CuMoO4-III in P-1, No. 2, -3% (010) biaxial strain by HSE (remark: not the ground state) -> magnetic moment per atom 0.17 μB/atom
Cu1 P1 Sb2 Ti2 in Cm, No. 8 by r²SCAN -> mass per unit volume 6.615 g cm⁻³, average nearest-neighbour interatomic distance 2.630 angstrom, cell length a 7.397 angstrom, lattice constant b 7.216 angstrom, unit cell dimension c 8.943 angstrom, ∠(a, c) of the conventional cell 114.1 degrees
TiPt2Se4Te2 in P-3m1, +2% uniaxial strain along [11-20] by rVV10 -> atomic volume 24.1 A^3/atom
Al1 As1 B1 Ga2 N3 in Pm, No. 6 by AFQMC -> cohesive energy Ec 4.774 eV/atom
ordered TiSi0.25Ge0.75 in Cm, No. 8 by r²SCAN -> atomic volume 15.6 A^3/atom
ordered AlP0.5Sb0.5 in R3m, No. 160, +1.2% (0001) biaxial strain by LAK -> E_strain 3.276 meV/atom, ⟨σ∥⟩ (tension positive) 1.710 GPa
C4 Ti2 V3 in C2/m, No. 12, at a pressure of 4 GPa by HSE -> atomic volume 9.9 A^3/atom
Li1 P1 Zn1 in P63mc, No. 186 by optPBE-vdW -> atomic volume 15.6 A^3/atom; vs experimental value: Li1 P1 Zn1 (F-43m): volume 16.08 Å³/atom (diffraction)
K1 O2 Sb1 in C2/c, No. 15 by DD-RSH-CAM -> calculated smallest direct gap 4.085 eV
Ge1 Si2 in Imma, No. 74, [010] axis strained uniaxially by -1% by LDA -> E_strain 1.007 meV/atom, uniaxial normal stress (compression negative) -1.570 GPa
ordered In0.5Al0.5N in R3m, No. 160, -0.8% (10-10) biaxial strain by HSE -> calculated band-gap energy 1.98 eV; vs experimental value: In0.5Al0.5N (alloy, wurtzite, P63mc): optical gap 2.56 eV (film, sputtered on sapphire, degenerate n-type 10^20-10^21 cm-3, Burstein-Moss shifted)
CdO in R3m, +2% uniaxial strain along [0001], other dimensions held by PET-OMat-S+D3(BJ) (machine-learned potential) (remark: without LO-TO splitting) -> highest Γ-point phonon frequency 438 1/cm; vs experimental value: unstrained CdO (rocksalt, Fm-3m): highest zone-centre phonon 262 cm⁻¹ (infrared measurements)